Calculated properties

Crystal & Space group & System & Functional & Remark & Result & expt. \\
\hline
trigonal Ti$_2$NbN$_3$ & P$\bar{3}$m1, trigonal & +2.4% biaxial strain in (0001), no Poisson relaxation & DFT (LDA) & - & average DOS within approximately ±0.2 eV of the Fermi level 0.506 states/eV per atom & - \\
orthorhombic NaCu$_2$Br$_3$ & Cmcm, orthorhombic & - & MACE-MPA-0 (machine-learned potential) & - & lowest optical phonon frequency at Γ (imaginary shown as negative) -33.32 cm-1 & - \\
trigonal AgSb$_2$AlTe$_5$ & P3m1, trigonal & - & rev-vdW-DF2 & - & enthalpy of formation -0.16 eV per atom & - \\
In2AlAsSb2 & P3m1 & -0.8% biaxial strain in the (0001) plane & MACE-MPA-0 (machine-learned potential) & - & volume 31.2 Å3/atom & - \\
hexagonal K$_5$AgSe$_3$ & P$\bar{6}$2m, hexagonal & biaxially strained by +0.75% in the (0001) plane & PET-OMat-S (machine-learned potential) & - & total energy per atom referenced to zero strain 0.642 meV per atom; mean in-plane normal stress in the tension-positive convention 0.347 GPa & - \\
trigonal In$_4$GeTe$_7$ & P$\bar{3}$m1, trigonal & - & rev-vdW-DF2 & - & theoretical energy band gap 0.00 eV & - \\
tetragonal ordered InP$_{0.5}$As$_{0.5}$ & P$\bar{4}$m2, tetragonal & - & DFT-PBEsol & - & lowest optical phonon frequency at Γ (imaginary shown as negative) 58.75 cm-1 & - \\
In6GaPAs6 & Imm2 & +1.2% shear strain between [010] and [001] & DFT-PBE & - & total energy per atom referenced to zero strain 0.448 meV per atom; shearing stress (τ) 0.423 GPa & - \\
Cd2MgSSe2 & I-4m2 & - & DFT-r2SCAN & - & total (electronic + ionic) dielectric constant 8.4 & - \\
trigonal In$_3$GaAl$_2$N$_6$ & P3m1, trigonal & - & MACE-MPA-0+D3(BJ) (machine-learned potential) & - & volume 13.2 Å3/atom & - \\
rhombohedral Al$_2$NP & R3m, rhombohedral & - & r2SCAN0 & - & theoretical energy band gap 1.22 eV & - \\
HfZrS2Se2 & Cm & +0.75% uniaxial strain along [001] & PET-MAD-S 1.6+D3(BJ) (machine-learned potential) & - & volume 24.0 Å3/atom & - \\
orthorhombic potassium sulfide & Pnma, orthorhombic & - & DFT-PBEsol & - & orientationally averaged effective hole mass (harmonic average) 1.886 m_e & - \\
tetragonal ordered Sc$_{0.5}$In$_{0.5}$N & P4/mmm, tetragonal & - & MACE-MPA-0 (machine-learned potential) & without LO-TO splitting & highest Γ-point phonon frequency 467 cm-1 & - \\
cubic Pd$_2$AgRu & Fm$\bar{3}$m, cubic & - & DFT-PBEsol & - & mass density 11.60 g/cm3; average nearest-neighbor distance 2.697 Å; lattice parameter a 6.228 Å; average distance from the Ru site to its 8 nearest neighbors 2.697 Å & - \\
SnMoS4 & Cm & -3% biaxial strain in the (100) plane & PBE+D3(BJ) & - & lattice parameter a 11.79 Å; b lattice parameter 3.253 Å; cell parameter along the c axis 6.054 Å; mass density 4.985 g/cm3; average nearest-neighbor distance 2.435 Å; distance from sulfur to the closest atom in its first coordination shell 2.396 Å & - \\
epsilon-Ti2N & P42/mnm & - & DFT-PBE & - & volume 12.4 Å3/atom & volume = 12.37 Å³/atom (diffraction) \\
wurtzite zinc sulfide & - & - & DFT-r2SCAN & - & theoretical energy band gap 2.79 eV & band gap = 3.91 eV (2H, 2 K, gap at Gamma) \\
delta-WN & P-6m2 & +2.4% biaxial strain in the (0001) plane, other dimensions held & DFT-PBE & - & theoretical energy band gap 0.00 eV & - \\
orthorhombic ZrSi$_3$C$_2$Ge$_2$ & Cmm2, orthorhombic & external pressure of 5 GPa & DFT-PBEsol & - & volume 15.4 Å3/atom & - \\
wurtzite gallium arsenide & - & - & r2SCAN+D3(BJ) & - & bulk modulus B 77 GPa & GaAs (zincblende, F-43m): bulk modulus = 75.5 GPa (300 K) \\
rhombohedral scandium aluminate & R$\bar{3}$, rhombohedral & R3 site ordering, fraction of unlike pairs = 36% & SevenNet-0 (machine-learned potential) & - & Voigt–Reuss–Hill shear modulus 83.62 GPa; Hill-averaged Young's modulus 220.4 GPa; highest phonon frequency at q = 0 for the cell used in the calculation 735.8 cm-1; energy relative to the ordered R3c structure 59.73 meV per atom; polycrystalline Poisson's ratio ν (Hill average) 0.318; polycrystalline longitudinal sound velocity 9.022 km/s & ScAlO3 (perovskite, Pnma): shear modulus = 140 GPa (isotropic aggregate value), longitudinal speed of sound = 10.08 km/s (isotropic aggregate value) \\
rhombohedral NaHgBr$_2$ & R$\bar{3}$m, rhombohedral & - & DFT-PBEsol & - & average DOS within approximately ±0.2 eV of the Fermi level 0.935 states/eV per atom; mean Fermi velocity ⟨v$_F$⟩ 1.997 10⁵ m/s & - \\
tetragonal Ca$_2$ZrMnBi$_4$ & P$\bar{4}$m2, tetragonal & - & DFT-PBEsol & - & net spin moment 0.36 μB/atom & - \\
Ba2MgB6O12 & R-3 & - & PBEsol+D3(BJ) & - & theoretical lowest direct band-gap energy E$_{dir}$ 5.381 eV & - \\
tetragonal ordered Mg$_{0.5}$Zn$_{0.5}$O & P4/mmm, tetragonal & +3% strain along [110], no Poisson relaxation & DFT-PBEsol & - & average nearest-neighbor distance 2.119 Å; distance from zinc to the closest atom in its first coordination shell 2.119 Å; maximum first-shell Zn–neighbour separation r$_{max}$ 2.188 Å & - \\
orthorhombic Li$_2$TaNbO$_6$ & Amm2, orthorhombic & biaxially strained by +1.5% in the (100) plane & DFT-PBEsol & - & total energy per atom referenced to zero strain 1.671 meV per atom; mean in-plane normal stress in the tension-positive convention 1.566 GPa & - \\
trigonal Hf$_2$ZrC$_2$N & P$\bar{3}$m1, trigonal & - & MACE-MPA-0 (machine-learned potential) & - & Voigt–Reuss–Hill shear modulus 185.3 GPa; Hill-averaged Young's modulus 450.4 GPa; C$_{11}$ 526.1 GPa; C$_{12}$ 149.9 GPa; C$_{13}$ 138.6 GPa; C$_{33}$ 472.5 GPa & - \\
wurtzite GaSb & P63mc & -1% biaxial strain in the (10-10) plane & DFT-PBEsol & - & lowest optical phonon frequency at Γ (imaginary shown as negative) 28.25 cm-1 & - \\
tetragonal ordered Hf$_{0.5}$Zr$_{0.5}$N & P4/nmm, tetragonal & biaxially strained by -3.6% in the (110) plane & DFT (LDA) & - & average DOS within approximately ±0.4 eV of the Fermi level 0.287 states/eV per atom & - \\
orthorhombic CsPbClI$_2$ & Pmmm, orthorhombic & external pressure of 1 GPa & WC & - & volume 39.5 Å3/atom & - \\
orthorhombic GeTi$_3$O$_8$ & Pmmm, orthorhombic & lattice parameters set to HfTi$_3$O$_8$ values & DFT-PBEsol & - & CBM effective mass 0.48 m_e & - \\